Relaxed structures from a DFT study of interstitial Zn in Si2CN4 (Aea2)

They can include metastable forms and reference structures, such as a clean host or a free molecule. Learned potentials proposed many of the starting structures, and made any amorphous part.

A periodic cell (C12N48Si24Zn, charge -1, atomic moments summing to 0.6 μB), relaxed in r2SCAN with forces of up to 0.28 eV/Å left:
85
Lattice="10.9346 0 0 5.4673 -6.963 -7.2743 5.4673 6.963 -7.2743" pbc="T T T"
C 16.511 -0.062 -14.316
C 10.814 0.044 -14.307
C 13.669 0 -12.447
N 13.87 -1.14 -11.865
C 19.125 -0.02 -11.857
N 13.461 1.133 -11.852
N 19.209 -1.226 -11.821
N 19.039 1.186 -11.836
Si 7.668 -4.221 -9.661
Si 13.144 -4.134 -9.712
Si 10.395 -2.83 -9.687
Si 15.868 -2.821 -9.706
Si 11.461 2.8 -9.704
Si 16.933 2.807 -9.684
Si 14.186 4.126 -9.707
Si 8.726 4.203 -9.668
N 10.753 -1.207 -9.407
N 16.25 -1.203 -9.398
C 10.927 -0.013 -9.444
C 16.401 -0.008 -9.434
N 11.079 1.181 -9.402
N 16.571 1.185 -9.392
N 11.622 -3.804 -8.947
N 17.076 -3.796 -8.943
N 8.881 -3.196 -8.94
N 14.36 -3.191 -8.935
N 7.511 3.185 -8.943
N 12.969 3.177 -8.937
N 10.251 3.773 -8.948
N 15.708 3.786 -8.946
Zn 8.204 -6.905 -7.284
Si 11.476 -4.177 -7.272
Si 5.963 -4.109 -7.264
Si 8.719 -2.841 -7.265
Si 14.181 -2.824 -7.267
Si 7.678 2.829 -7.268
Si 13.144 2.8 -7.269
Si 10.434 4.091 -7.271
Si 15.846 4.158 -7.271
C 13.659 -0.014 -7.051
N 11.158 -5.823 -7.026
N 5.485 -5.72 -6.986
N 8.406 -1.196 -7.001
N 13.742 -1.216 -7.012
C 8.197 -0.007 -7.038
N 7.988 1.181 -7.017
N 13.575 1.187 -7.03
N 10.928 5.7 -7.007
N 16.146 5.808 -7.026
N 7.485 -3.79 -6.531
N 12.983 -3.815 -6.508
N 10.237 -3.237 -6.523
N 15.701 -3.119 -6.51
N 11.627 3.098 -6.508
N 6.158 3.224 -6.527
N 8.914 3.773 -6.533
N 14.343 3.783 -6.505
Si 7.668 -4.242 -4.851
Si 6.01 2.856 -4.85
Si 8.726 4.234 -4.857
Si 13.156 -4.148 -4.822
Si 10.387 -2.875 -4.845
Si 4.943 -2.796 -4.825
Si 11.444 2.773 -4.823
Si 14.169 4.112 -4.819
N 5.334 -1.17 -4.562
N 10.775 -1.245 -4.606
C 5.477 0.027 -4.609
C 10.912 -0.047 -4.606
N 5.635 1.223 -4.606
N 11.029 1.153 -4.554
N 6.148 -3.792 -4.098
N 11.62 -3.827 -4.093
N 8.872 -3.206 -4.099
N 3.408 -3.126 -4.085
N 12.985 3.082 -4.083
N 7.52 3.201 -4.103
N 4.772 3.799 -4.095
N 10.247 3.783 -4.102
C 2.726 -0.007 -2.539
N 8.357 -1.2 -2.188
C 8.196 -0.005 -2.224
N 8.033 1.19 -2.201
N 2.928 -1.145 -1.956
N 2.542 1.127 -1.924
